Computed values

Compound; Symmetry; System; experimental value; Functional; Work function φ [eV]
MgLi6(13-41) surface; R-3, no. 148; -; -; r2SCAN; 3.0
Heusler AlZrPd2(211) surface; Fm-3m, no. 225; -; -; r2SCAN; 3.9
RuIr3O8; Immm; (013) surface; -; r2SCAN; 5.7
Y3RuGe2; Pnma; (101) surface; -; r2SCAN; 3.0
Pd7Fe(112) surface; I4/mmm, no. 139; -; -; r2SCAN; 4.8
RhScSi2(010) surface; Pnma, no. 62; -; -; r2SCAN; 4.3
Co2SmP2(105) surface; I4/mmm, no. 139; -; -; r2SCAN; 3.6
IrAuTe4(100) surface; P2/m, no. 10; -; -; r2SCAN+rVV10; 5.2
BeP2; I41/amd; (211) surface; -; r2SCAN+rVV10; 4.9
In4NiMg(114) surface; I4/mcm, no. 140; no spin; -; r2SCAN+rVV10; 4.1
filled β-Mn-type Re2Mo3C(100) surface; -; -; -; r2SCAN; 4.4
AlSc3(30-31) surface; P63/mmc, no. 194; -; -; r2SCAN; 3.5
W7Ta(312) surface; P4/mmm, no. 123; -; -; r2SCAN; 4.2
BaInAs; Pnma; (210) surface; -; r2SCAN+rVV10; 3.2
GaFeMn(110) surface; P4/nmm, no. 129; -; -; r2SCAN; 4.5
Ta3B2(211) surface; P4/mbm, no. 127; -; -; r2SCAN; 4.1
Sn2Ni2Mg(01-12) surface; P-3m1, no. 164; no spin; -; r2SCAN; 4.4
Sc6CP2(10-2) surface; P21/c, no. 14; -; -; r2SCAN; 3.3
low-temperature Al11Mn4(01-1) surface; -; -; -; r2SCAN; 4.2
Ni3Sr2Ge5(010) surface; Ibam, no. 72; no spin; -; r2SCAN; 3.7
cubic V3Si(100) surface; -; -; V3Si (A15 (beta-tungsten structure), Pm-3n): work function 4.4 eV ((001) face, previous measurement quoted); r2SCAN; 3.8
HfScN2(10-10) surface; P63/mmc, no. 194; -; -; r2SCAN; 3.4
InHf3N(011) surface; Cmcm, no. 63; -; -; r2SCAN; 3.8
GaNi2(10-12) surface; P63/mmc, no. 194; no spin; -; r2SCAN; 4.8